Computed values

rVV10 predicts that 2H-WS2 (P63/mmc) (-2.25% uniaxial strain along [11-20], other dimensions held) (remark: doubtful) has a conduction-band effective mass of 0.52 m0.
MACE-MPA-0 (machine-learned potential) gives antiperovskite Fe$_{3}$RhN (+0.5% biaxial strain in the (001) plane) a cell volume per atom of 11.5 Å^3/atom.
PET-OMat-S (machine-learned potential) gives Rb$_{2}$PdTe$_{2}$ (Immm) (+3% biaxial strain in the (001) plane, other dimensions held) a lowest Γ-point phonon frequency excluding acoustic modes (imaginary reported as negative) of 38.87 1/cm.
SevenNet-0 (machine-learned potential) gives Pb$_{2}$TaSnO$_{6}$ (P4/mmm) a ΔE$_{f}$ of -1.76 eV per atom.
LAK predicts that NaMnVF6 (P42nm) has a total magnetic moment per atom of 0.78 Bohr magnetons per atom.
HSE06@PBE predicts that a sheet of ordered InTe$_{0.25}$Se$_{0.25}$S$_{0.5}$ (remark: doubtful) has an E$_{vac}$ − E$_{CBM}$ of 4.42 eV.
DFT-PBE gives YScN2 (I41/amd) a cell volume per atom of 13.2 Å^3/atom.
DFT-PBEsol predicts that Cd$_{6}$ZnS$_{7}$ (Cm) (+1.12% shear strain between [100] and [010]) has a m$_{h}$* (harmonic average over directions) of 0.297 m0, a strain energy E$_{s}$ of 0.257 meV per atom and a tangential stress of 0.305 GPa.
DFT (r2SCAN) gives ordered Cd$_{0.25}$Zn$_{0.75}$O (P3m1) (remark: without LO-TO splitting) a highest phonon wavenumber at q = 0 (without LO–TO splitting) of 579 1/cm.
DFT-PBE gives Be (P6$_{3}$/mmc) a cell volume per atom of 7.9 Å^3/atom. As measured, it has a volume of 8.11 Å³/atom (diffraction).
PBEsol+U gives CoO (I$\bar{4}$m2) (+2.4% shear strain between [110] and [001]) a total magnetic moment per atom of 0.00 Bohr magnetons per atom.
DFT-PBEsol gives a sheet of TiSSe (remark: doubtful) an E$_{vac}$ − E$_{CBM}$ of 5.74 eV.
DFT-PBEsol gives ordered Hf$_{0.2}$Zr$_{0.8}$O$_{2}$ (R$\bar{3}$m) (at 15 GPa) a theoretical smallest valence-to-conduction band gap at the same k-point of 3.885 eV.
DFT-PBE predicts that YSc$_{2}$InN$_{4}$ (I$\bar{4}$m2) has a theoretical smallest valence-to-conduction band gap at the same k-point of 0.784 eV.
DFT (LDA) gives wurtzite GaN (P6$_{3}$mc) (on the lattice of AlN) an average nearest-neighbour interatomic distance of 1.883 Å and an average Ga-site bond length (4 nearest neighbors) of 1.883 Å.
PET-OMAD-S (machine-learned potential) gives ferroelectric orthorhombic HfO$_{2}$ a cell volume per atom of 10.9 Å^3/atom. In the lab, HfO2 (P21/c) shows a volume of 11.53 Å³/atom (diffraction).
PBE0@PBE predicts that K$_{4}$SrSe$_{2}$F$_{2}$ (P4/mmm) (-1.2% uniaxial strain along [001]) has a theoretical energy gap of 2.82 eV.
DFT (r2SCAN) gives Ba$_{2}$S$_{3}$ (I4$_{1}$md) a cell volume per atom of 29.6 Å^3/atom.
DFT-PBEsol predicts that Al$_{2}$Ni (P$\bar{3}$m1) has a volumetric mass density of 4.614 g cm⁻³, an average nearest-neighbour interatomic distance of 2.453 Å, a cell length a of 2.781 Å, a unit-cell parameter c of 6.053 Å and an average Al-site bond length (12 nearest neighbors) of 2.714 Å.
DFT (LDA) gives Li2TaSbO6 (R3) (-1% biaxial strain in the (0001) plane) a strain component in the direction normal to (0001) of 0.699 %.
PBE+D3 gives GeSiS4 (I-4) a ΔE$_{f}$ of -0.56 eV per atom.
MACE-MPA-0 (machine-learned potential) predicts that ordered Sn$_{0.1}$Si$_{0.4}$Ge$_{0.5}$ (R3m) (-1.5% biaxial strain in the (0001) plane) has a cell volume per atom of 22.6 Å^3/atom.
TPSS predicts that WC-type VN (P$\bar{6}$m2) has a theoretical energy gap of 0.00 eV. Experiment gives VN (NaCl type, Fm-3m) a band gap of 0 eV (a metal, no gap).
DFT-PBEsol predicts that CdGa$_{2}$Se$_{4}$ (I$\bar{4}$) (on the lattice of CdGa2S4) has an elastic stiffness constant C$_{33}$ of 82.91 GPa, an elastic stiffness constant C$_{44}$ of 37.95 GPa, an isotropic Poisson ratio (VRH) of 0.355, a polycrystalline P-wave velocity of 4.044 km/s, a S-wave velocity of the polycrystalline material of 1.917 km/s and a Debye temperature from elastic wave velocities of 228.5 K.
PET-MAD-S 1.6 (machine-learned potential) predicts that ZrWO5 (Pm) (-1% biaxial strain in the (001) plane) has a strain energy E$_{s}$ of 2.472 meV per atom and a mean biaxial stress (tension positive) of -2.993 GPa.
DFT-PBEsol predicts that Na$_{2}$BaNBr (P4/mmm) (+1% biaxial strain in the (110) plane) has a strain component in the direction normal to (110) of -0.395 %.
PET-OMAD-S (machine-learned potential) gives SnSi2Ge3 (Cm) (Imm2 order) a cell volume per atom of 23.4 Å^3/atom.
DFT (r2SCAN) predicts that GeSiO4 (F-43m) has a theoretical energy gap of 4.81 eV.
PET-OMat-S (machine-learned potential) predicts that ordered Mg$_{0.2}$Cd$_{0.8}$O (I$\bar{4}$m2) has an elastic stiffness constant C$_{44}$ of 34.78 GPa.
DFT (r2SCAN) predicts that fluorite-type Al$_{2}$Cu (at 5 GPa) has a density of electronic states g(E) within roughly 0.2 eV on either side of the Fermi level of 0.264 states/eV per atom and a mean Fermi speed of 11.92 10⁵ m/s.
DFT-PBEsol predicts that K$_{2}$TaSbO$_{6}$ (P4/mmm) has a conduction-band effective mass of 0.23 m0.
PET-MAD-S 1.6 (machine-learned potential) predicts that ordered In$_{0.5}$Ga$_{0.5}$Se (I222) has a lowest Γ-point phonon frequency excluding acoustic modes (imaginary reported as negative) of -48.58 1/cm.